Computed values

MACE-MPA-0 (machine-learned potential) gives Ti2PbCN2 (space group P3m1) a G_Hill of 18.33 GPa, a VRH-averaged elastic modulus E of 52.29 GPa, a single-crystal elastic constant C11 of 229.8 GPa, a single-crystal elastic constant C12 of 135.1 GPa, a single-crystal elastic constant C13 of 55.64 GPa and a single-crystal elastic constant C33 of 156.7 GPa.
Measurements on HfO2 (P21/c) find a shear modulus of 109.2 GPa (powder, sonic resonance at room temperature). Measurements on HfO2 (monoclinic, P21/c) find a Young's modulus of 240 GPa (298 K). Measurements on HfO2 (phase not stated) find a Poisson's ratio of 0.25 (bulk value). MACE-MPA-0+D3(BJ) (machine-learned potential) gives rutile HfO2 a G_Hill of 103.6 GPa, a VRH-averaged elastic modulus E of 268.3 GPa, a structural energy difference relative to the P21/c form of 37.85 meV atom⁻¹, a Poisson's ratio νH in the Hill approximation of 0.295, a longitudinal acoustic velocity (polycrystalline average) of 6.201 km s⁻¹ and a polycrystalline transverse sound velocity of 3.343 km s⁻¹.